GGA-PBE run on MnPt3, (111) slab, about 9 Å thick, with Mo for the outermost Mn finished: magnetic moment per atom = 0.62 μ_B/atom
rev-vdW-DF2 run on monoclinic PtPdSe4 [#14], iodine substitutional on selenium (ISe) (site 2 of 2), 1 in 16 finished: substitution energy E_sub = 0.64 eV
GGA-PBEsol run on cubic ordered Sn0.625Si0.375 [#215] finished: formation energy from the elements = 0.13 eV/atom
GGA-PBEsol run on rock-salt NbC [Fm-3m], (001) surface, 4.4 Å film finished: work function Φ = 3.47 eV [experimental value: NbC (Fm-3m): work function = 4.1 eV]